Calculated properties

RuO2 in P42/mnm
functional: r2SCAN+rVV10
calculated energy gap: 0.00 eV
experiment: band gap 0 eV (a metal, no gap)

CdO₈W₂Zn in P2, neutral vacancy on the W sublattice (6-fold site), 24-atom supercell
functional: PBEsol
total magnetization of the cell: 6.001 Bohr magnetons
largest atomic spin magnetic moment: 0.983 Bohr magnetons

SiO2 in P6322, neutral Si vacancy, 36-atom cell
functional: PBE
total magnetization of the cell: 3.997 Bohr magnetons
largest atomic spin magnetic moment: 0.767 Bohr magnetons

HfO₈Ti₂V in P1̄
functional: r2SCAN
net magnetic moment μ: 0.08 μB per atom